DFT results

RPBE predicts that Cu3Mg(OH)6Cl2 [P-3m1] has a longitudinal velocity of sound of 4.48 km/s, a transverse sound velocity of 2.55 km/s and a Debye temperature (Θ_D) of 360 K.

vdW-DF3-opt2 gives witherite (BaCO3) [Pnma] an a-axis lattice constant of 6.309 Å, a cell parameter along the b axis of 5.329 Å and a cell parameter along the c axis of 8.913 Å. In the lab, BaCO3 (Pnma) shows a = 6.434, b = 5.315, c = 8.904 Å (diffraction, on the paper's own axes).

optB86b-vdW gives 1T-PtS2 [P-3m1] an a-axis lattice constant of 3.584 Å and a cell parameter along the c axis of 4.929 Å. When it is measured, a = 3.54, c = 5.02 Å (CdI2 type (C6)).

PBE0 gives the barium copper germanide Ba₄Cu₃Ge₂₀ [Pm3̄n, cubic] an a-axis lattice constant of 10.707 Å. In the lab, it shows a = 10.676 Å (diffraction).

RPBE predicts that 2H-tin disulfide [P3̄m1, trigonal] (remark: it relaxed far from the starting structure) has an ω_max(Γ) with LO-TO splitting of 336 cm⁻¹.

r²SCAN-L predicts that CaCl2-type calcium bromide [Pnnm, orthorhombic] has an average volume per atom of 32.5 A^3/atom. Experiment gives it a volume of 32.74 Å³/atom (diffraction).

HSE06 predicts that tetragonal AuCl₃Cs perovskite has a computed E_g^dir of 1.90 eV.

AM05 predicts that Li2GeO3 [Cmc21] has an elastic stiffness c33 of 122 GPa, an elastic stiffness c44 of 52.1 GPa and an elastic stiffness c66 of 35.2 GPa.

SCAN gives zircon (ZrSiO₄) an isotropic shear modulus of 103 GPa, an isotropic modulus of elasticity E of 269 GPa, a Poisson coefficient ν in the isotropic approximation of 0.303, an elastic stiffness c11 of 423 GPa, an elastic stiffness c12 of 66.2 GPa and an elastic stiffness c13 of 154 GPa. In experiments on it, the shear modulus is 108.92 GPa (zircon, single crystal, 298 K, Hill average from single-crystal elastic constants, ultrasonic pulse), the Young's modulus is 165 GPa (zircon, ceramic, 298 K), the Poisson's ratio is 0.25 (zircon, 298 K), the C11 is 431.4 GPa (zircon, 293 K, resonant ultrasound spectroscopy), the C12 is 68.1 GPa (single crystal, 295 K, adiabatic) and the C13 is 152 GPa (single crystal, 295 K, adiabatic).

AM05 predicts that CeCu2Si2 [I4/mmm] has a spin magnetic moment of Ce of 0.00 μ_B. Measurements on CeCu2Si2 (I4/mmm) find an ordered moment of 0.1 μB (for Ce, spin-density wave, stoichiometric, approximate, neutron scattering).

MS2 predicts that rutile MgF2 [P42/mnm] has a bulk modulus B_0 of 104 GPa. As measured, MgF2 (P42/mnm) has a bulk modulus of 99.57 GPa (rutile, polycrystal, 298 K, isothermal, ultrasonic pulse).

PBE0 predicts that Ti3AlC2 [P63/mmc] has an elastic stiffness c33 of 342 GPa, an elastic stiffness c44 of 139 GPa and an elastic stiffness c66 of 166 GPa.

r²SCANh predicts that the cesium holmium zinc telluride CsHoZnTe₃ [Cmcm, orthorhombic] (geometry optimized at the r²SCAN+rVV10 level) (remark: 4f levels left out) has a computed band gap of 2.22 eV. In the lab, CsHoZnTe3 (Cmcm) shows a band gap of 2.12 eV (orthorhombic, approximate).

r²SCANh gives K2ZnSn2Se6 [P4/ncc] a formation enthalpy of -0.89 eV/atom.

BEEF-vdW predicts that the cerium cobalt boride CeCo₃B₂ [P6/mmm, hexagonal] has a longitudinal velocity of sound of 6.45 km/s, a transverse sound velocity of 3.66 km/s and a Debye temperature (Θ_D) of 540 K. As measured, it has a Debye temperature of 278 K (calorimetric, specific heat).

HSE06+D3 predicts that calcium oxide has a Debye temperature (Θ_D) of 696 K. When it is measured, the Debye temperature is 674.4 K (rock salt, 298 K, from elastic constants, Hill average, pulse ultrasonics).

r²SCAN+rVV10 gives CdCuO₆Se₂ [P2₁/c, monoclinic] an atomization energy per atom of 3.79 eV/atom.

r²SCAN+D3 predicts that α-NiS [P63/mmc] (remark: D3 may have made this false) has a formation enthalpy of -0.51 eV/atom. As measured, it has a formation enthalpy of -92.8 kJ/mol (NiAs type, 298 K).

r²SCAN+D4 gives Cd4As2I3 [Pa-3] an average volume per atom of 30.9 A^3/atom. Experimentally, it has a volume of 30.46 Å³/atom (diffraction).

MS2 gives Ca12Al14O33 [I-4] a computed E_g^dir of 2.08 eV. As measured, Ca12Al14O33 (I-43d) has a band gap of 7.0 eV (stoichiometric insulating C12A7, approximate).

r²SCAN+D4 predicts that NaO₆Si₂V [C2/c, monoclinic] has a computed band gap of 1.07 eV.

PBEsol gives tetragonal potassium azide a static ε_r of 5.8. Experimentally, it has a static permittivity of 6.9.

revPBE+D3 gives perovskite neodymium gallate (remark: without LO-TO splitting) a highest phonon wavenumber at q = 0 (without LO–TO splitting) of 661 cm⁻¹.

MS2 gives ytterbium titanate [Fd3̄m, cubic] a magnetic moment of 0.18 μB/atom.